First-principles data

NbO2 in P21/c, monoclinic (temperature: 300) was studied in Boltzmann equation in r2SCAN, where its lattice thermal conductivity (κxx + κyy + κzz)/3 at 300 K (r2SCAN, BTE) equals 9.19 W/mK, its lattice thermal conductivity along the least conductive direction at 300 K (BTE, r2SCAN) equals 7.94 W/mK, its anisotropy factor κ_lat(max)/κ_lat(min) at T = 300 K from the BTE with the r2SCAN meta-GGA equals 1.41, its mean ratio of phonon line width to phonon frequency at 300 K (DFT-BTE, r2SCAN) equals 1.87 % and its proportion of κL due to wave-like phonon tunnelling at 300 K (Boltzmann equation, r2SCAN) equals 4.86 %. As measured, NbO2 (I41/a) has a thermal conductivity of 2.9 W/(m K) (film, 52 nm, along c, 295 K, time-domain thermoreflectance).
Within LDA, the Pd3Zn(102) surface in P4/mmm, tetragonal is found to have a work function φ of 5.36 eV.